Simulation summary

According to HSE, Ba2OTe [P4/nmm] (+3% [001]/[100] shear strain) has a calculated energy band gap of 2.64 eV. Experiment gives Ba2OTe (P4/nmm) an optical gap of 2.93 eV (for light polarised perpendicular to c, at an unstated temperature, by optical absorption, on a thin flake of a single crystal).
At the PET-OMat-S (machine-learned potential) level, Ga2Al2PAs3 [Fmm2] ((001) in-plane biaxial strain of +0.75%) shows a strain energy of 0.935 meV/atom and a mean in-plane stress (negative in compression) of 0.835 GPa.